Simulation summary

In experiments on MgB4 (Pnma), a = 5.464, b = 4.428, c = 7.472 Å (diffraction, on the paper's own axes). rev-vdW-DF2 gives orthorhombic MgB4 (Pnma) an a of 5.481 Å, a unit-cell parameter b of 4.392 Å and a unit cell dimension c of 7.397 Å.
r²SCAN gives monoclinic LuCd4O(BO3)3 (Cm) a unit-cell parameter b of 15.718 Å, a unit cell dimension c of 3.449 Å and a beta of 99.68 °.
In the lab, HgF2 (Fm-3m) shows a volume of 14.17 Å³/atom (diffraction). PET-OMATPES (a learned potential that was trained on r²SCAN), at its own relaxed structure and not DFT's gives HgF2 (Fm-3m) an average volume per atom of 14.3 A^3/atom.
Measurements on GaAsO4 (P3121) find a volume of 13.63 Å³/atom (293 K, diffraction). vdW-DF3-opt2 predicts that α-quartz-type GaAsO4 (P3121) has an average volume per atom of 13.7 A^3/atom.
LAK predicts that monoclinic Zn2MoO4(SeO3) (P21) has an a of 5.181 Å, a unit-cell parameter b of 8.370 Å, a unit cell dimension c of 7.287 Å and a beta of 98.50 °.
Experiment gives BAs (F-43m) a = 4.777 Å. r²SCAN predicts that zinc-blende BAs has an a of 4.786 Å.
r²SCAN+D4 predicts that tetragonal Ba2Cu3O4Cl2 (I4/mmm) has a ΔEf of -1.79 eV per atom.
When Ba2TiO4 (P21/c) is measured, the volume is 17.65 Å³/atom (diffraction). PET-MAD (a learned potential that was trained on r²SCAN), at its own relaxed structure and not DFT's predicts that β-Ba2TiO4 has an average volume per atom of 17.8 A^3/atom.
r²SCAN+rVV10 gives half-Heusler HfPdSn (F-43m) a ΔEf of -0.79 eV per atom.
In the lab, GdAlO3 (Pnma) shows a volume of 10.38 Å³/atom (295 K, diffraction). AM05 predicts that GdAlO3 perovskite (Pnma) has an average volume per atom of 10.3 A^3/atom.
r²SCAN gives Th3P4-type Nd3Te4 a ΔEf of -1.68 eV per atom.
AM05 gives TiAl3-type TaPd3 a net magnetization of 0.00 Bohr magnetons per atom.